Calculated properties

According to PET-MAD-S 1.6 (machine-learned potential), Cs₄S₄Sn (#215) has a bulk modulus of 15 GPa.
According to LDA, MgN₂Sn (#156) has a volume of 13.7 Å³ per atom.
At the GGA-PBEsol level, LiNa₅Se₆ (#189) (uniaxial strain ε = +0.8% along [001]) shows a density of states within about 0.4 eV of the Fermi level of 0.285 states/eV per atom, an energy relative to the unstrained cell of 0.160 meV/atom and a uniaxial stress, positive in tension of 0.292 GPa.
At the MACE-MPA-0 (machine-learned potential) level, GeO₆Sr₂Zr (#38) (remark: doubtful: the cell is unstable against strain in DFT) shows a shear modulus (Hill average) of 50.22 GPa, a Young's modulus (Hill average) of 129.4 GPa, a Poisson's ratio (Hill average) of 0.289, a longitudinal speed of sound in a polycrystal of 5.632 km/s, a transverse speed of sound in a polycrystal of 3.069 km/s and an elastic Debye temperature of 427.5 K.
At the r²SCAN level, Hg₂SSe (#115) (biaxially strained by +0.5% in the (001) plane) (remark: doubtful: it includes the strain energy of another functional's geometry) shows an energy relative to the unstrained cell of 0.786 meV/atom.
At the GGA-PBEsol level, N₅Nb₄Ta (#38) shows a volume of 10.6 Å³ per atom.
At the GGA-PBE level, Au4PbGeP4 (Amm2) (+2.25% biaxial strain in the (010) plane) shows a lattice constant a of 11.47 Å, a lattice constant b of 3.206 Å, a lattice constant c of 11.72 Å, a density of 9.178 g/cm³, a mean distance to the nearest neighbour of 2.410 Å and a shortest distance from P to its first shell of neighbours of 2.217 Å.
According to GGA-PBE, Ca4Al6O13 (I-43m) (-1% biaxial strain in the (001) plane) has a volume of 15.1 Å³ per atom. Measurements on unstrained Ca4Al6O13 (I-43m) find a volume of 15.12 Å³/atom (diffraction).
At the CHGNet 0.3.0 (machine-learned potential) level, CN₂NbW₂ (#156) (pressure: 2 GPa) (remark: doubtful: it relaxed to a cell whose proportions differ from the given one's by over 8%) shows a volume of 12.6 Å³ per atom.
At the vdW-DF-cx level, SiSn (R-3m) shows a density of states within about 0.2 eV of the Fermi level of 0.267 states/eV per atom and a mean Fermi velocity of 4.464 10⁵ m/s.
According to r²SCAN, MnNi (Amm2) has a density of states within about 0.4 eV of the Fermi level of 0.877 states/eV per atom and a largest spin moment on one atom of 3.229 μB.
According to GGA-PBEsol, In3GaN4 (P-43m) (+1.5% biaxial strain in the (001) plane) has a volume of 14.5 Å³ per atom.
According to MACE-MPA-0 (machine-learned potential), AlB₂GaN₄ (#8) (biaxially strained by -2% in the (100) plane) has an energy relative to the unstrained cell of 10.62 meV/atom and a mean in-plane stress, positive in tension of -10.43 GPa.
According to SevenNet-0 (machine-learned potential), Cd₄HgS₆Zn (#8) has a shear modulus (Hill average) of 15.82 GPa, a Young's modulus (Hill average) of 43.26 GPa, a Poisson's ratio (Hill average) of 0.367, a longitudinal speed of sound in a polycrystal of 3.899 km/s, a transverse speed of sound in a polycrystal of 1.786 km/s and an elastic Debye temperature of 204.0 K.
At the HSE06@PBE level, SSeSn (#11) shows a calculated smallest direct gap of 1.667 eV.
According to r²SCAN, GeSiSn (#8) has a volume of 25.5 Å³ per atom.
According to PET-MAD-S 1.6 (machine-learned potential), rock-salt BiSc (#225) has a volume of 27.3 Å³ per atom.
According to GGA-PBE, AlIn₂N₅Y₂ (#44) (pressure: 6 GPa) has a longest distance from In to its first shell of neighbours of 2.416 Å and a change in volume of -3.323 %.
According to r²SCAN, PdAu3 (I4/mmm) (+0.75% uniaxial strain along [001]) has a calculated band gap of 0.00 eV.
According to GGA-PBEsol, Ag₅CuSn₂ (#6) (uniaxial strain ε = +0.5% along [001]) has a density of states within about 0.2 eV of the Fermi level of 0.262 states/eV per atom.
At the GGA-PBEsol level, C₂Hf₄N₃Ta (#166) (+2.4% equibiaxial strain in (0001), other strain components zero) (remark: doubtful) shows an energy relative to the unstrained cell of 25.81 meV/atom.
At the MACE-MPA-0 (machine-learned potential) level, Ag₂S₄TiW (#156) (pressure: 1 GPa) shows a volume of 18.3 Å³ per atom.
At the optB88-vdW level, CGe₅Pb₃Si₃ (#156) shows a calculated band gap of 0.00 eV.
At the SevenNet-0 (machine-learned potential) level, GeO₈SiSn₂ (#82) shows a shear modulus (Hill average) of 43.19 GPa, a Young's modulus (Hill average) of 120.0 GPa, an elastic constant C11 of 331.0 GPa, an elastic constant C12 of 196.3 GPa, an elastic constant C13 of 124.9 GPa and an elastic constant C33 of 183.9 GPa.
At the SevenNet-l3i5 (machine-learned potential) level, C₅GeSi₄ (#160) shows a lowest optical phonon at the zone centre (negative if imaginary) of 62.70 cm⁻¹.
At the PBE+U level, Cr₂F₁₂KRb₃ (#115) shows an energy of formation of -2.98 eV per atom.
According to MEAM (force field), Al₂NiTi (#139) (uniaxial strain ε = +1.5% along [001]) (remark: doubtful: it relaxed to a cell whose proportions differ from the given one's by over 8%) has a lowest optical phonon at the zone centre (negative if imaginary) of 124.3 cm⁻¹.
At the GGA-PBE level, rock-salt CdSe (remark: doubtful) shows a density of states within about 0.2 eV of the Fermi level of 0.170 states/eV per atom.
According to HSEsol, Mo₄Se₅Te₃ (#6) has a calculated smallest direct gap of 1.362 eV.
According to PET-OMAD-S+D3(BJ) (machine-learned potential), theta-Al2O3 (C2/m) (at 10 GPa) has a volume of 8.8 Å³ per atom. In the lab, Al2O3 (C2/m) at ambient pressure shows a volume of 9.37 Å³/atom (diffraction).
At the GGA-PBEsol level, MnP-type NiSi (Pnma) (-1.6% biaxial strain in the (010) plane) shows a volume of 11.7 Å³ per atom. Experimentally, unstrained NiSi (Pnma) has a volume of 12.09 Å³/atom (diffraction).
According to r²SCAN, LaLuO₃ (#167) has a volume of 14.7 Å³ per atom.